hybrid DFT (HSE06) run on GaB2P3 (space group #44) finished: E_form = -0.34 eV atom⁻¹
SevenNet-l3i5 (machine-learned potential) run on α-PbO2-type GeO2 finished: E_form = -1.57 eV atom⁻¹ [lab value: GeO2 (amorphous): formation enthalpy -128.3 kcal/mol (298 K, glass)]
hybrid DFT (HSE06) run on wurtzite ZnSe finished: E_form = -0.87 eV atom⁻¹ [lab value: ZnSe (F-43m): formation enthalpy -159.1 kJ/mol (298 K)]
LAK run on Sc4PdIn3 (space group P4/mmm) finished: E_form = -0.56 eV atom⁻¹
r2SCAN+SOC run on Zn4La2MgSi3 (space group #115) (remark: doubtful: it includes the strain energy of another functional's geometry) finished: E_form = -0.46 eV atom⁻¹
hybrid DFT (HSE06) run on RuTiSi (space group #189) (remark: doubtful: it includes the strain energy of another functional's geometry) finished: E_form = -0.99 eV atom⁻¹
DFT (r2SCAN) run on AlBiO3 (space group #54) finished: E_form = -2.32 eV atom⁻¹
vdW-DF3-opt2 run on Zn2Rh2Ba (space group #139) (remark: doubtful: it includes the strain energy of another functional's geometry) finished: E_form = -0.29 eV atom⁻¹
hybrid DFT (HSE06) run on rock-salt ZrN (space group Fm-3m) (remark: doubtful: it includes the strain energy of another functional's geometry) finished: E_form = -1.85 eV atom⁻¹ [lab value: formation enthalpy -365.3 kJ/mol (298.15 K)]
DFT (r2SCAN) run on vacancy-ordered double perovskite Cs2TeBr6 (space group #225) finished: E_form = -1.37 eV atom⁻¹
r2SCAN+SOC run on Y5P4Sb (space group #166) (remark: doubtful: it includes the strain energy of another functional's geometry) finished: E_form = -1.78 eV atom⁻¹
PET-OMat-S (machine-learned potential) run on Au6Pd3Mn2 (space group #12) finished: E_form = -0.19 eV atom⁻¹
SevenNet-0 (machine-learned potential) run on InBaAs (space group #62) finished: E_form = -0.86 eV atom⁻¹
DFT (r2SCAN) run on Co3Ru (space group #164) finished: E_form = 0.10 eV atom⁻¹
AM05 run on Ba2LuScAu2Te6 (space group C2/m) finished: E_form = -1.16 eV atom⁻¹
BEEF-vdW run on vacancy-ordered double perovskite ZrRb2Cl6 (remark: doubtful: it includes the strain energy of another functional's geometry) finished: E_form = -2.15 eV atom⁻¹
MACE-MPA-0 (machine-learned potential) run on FePdCo3 (space group #63) finished: E_form = 0.04 eV atom⁻¹
DFT-PBEsol run on In2CuNi2 (space group #164) finished: E_form = -0.06 eV atom⁻¹
SevenNet-0 (machine-learned potential) run on LuCu6O8 (space group Fm-3m) finished: E_form = -1.13 eV atom⁻¹
rVV10 run on Zr4Se3Te5 (space group #6), two-dimensional (2D) nanosheet, 1-layer finished: E_form = -0.90 eV atom⁻¹
hybrid DFT (HSE06) run on AlTiN2 (space group #166) (remark: doubtful: it includes the strain energy of another functional's geometry) finished: E_form = -1.49 eV atom⁻¹
hybrid DFT (HSE06) run on MnMoSc2 (space group #99) (remark: doubtful: it includes the strain energy of another functional's geometry) finished: E_form = 0.46 eV atom⁻¹
PET-OMAD-S (machine-learned potential) run on Nb2Te3 (space group #12) finished: E_form = -0.46 eV atom⁻¹
SevenNet-0 (machine-learned potential) run on Ni2Cu2PtNb (space group #44) finished: E_form = -0.26 eV atom⁻¹
DFT (r2SCAN) run on Sn2SiGeTe6 (space group P31m) (remark: doubtful: it includes the strain energy of another functional's geometry) finished: E_form = -0.17 eV atom⁻¹
hybrid DFT (HSE06) run on Rh2LaSi2N (space group #139) (remark: doubtful: it includes the strain energy of another functional's geometry) finished: E_form = -1.33 eV atom⁻¹
hybrid DFT (HSE06) run on Zn6Pt3Sr2 (space group #189) (remark: doubtful: it includes the strain energy of another functional's geometry) finished: E_form = -0.55 eV atom⁻¹
DFT (r2SCAN) run on Ni2YMgSi2 (space group #164) finished: E_form = -0.66 eV atom⁻¹
vdW-DF2 run on Cd5SSe4 (space group #82) (remark: doubtful: it includes the strain energy of another functional's geometry) finished: E_form = -0.67 eV atom⁻¹
PET-MAD-S 1.6 (machine-learned potential) run on AgZn4 (space group C2/m) finished: E_form = -0.01 eV atom⁻¹
DFT (r2SCAN) run on CrB-type NiB finished: E_form = -0.25 eV atom⁻¹ [lab value: formation enthalpy -46 kJ/mol (quoted from thermochemical reference data)]
hybrid DFT (HSE06) run on Zr6GeSb2 (space group #189) (remark: doubtful: it includes the strain energy of another functional's geometry) finished: E_form = -0.85 eV atom⁻¹